{"formula": "As2Se3", "sg": "C2/m", "xc": "r²SCAN+rVV10", "lattice constant a [Å]": 13.68, "lattice constant b [Å]": 3.734, "lattice constant c [Å]": 9.487, "measured": "a = 13.37, b = 3.73, c = 9.31 Å (powder, diffraction, on the paper's own axes)"}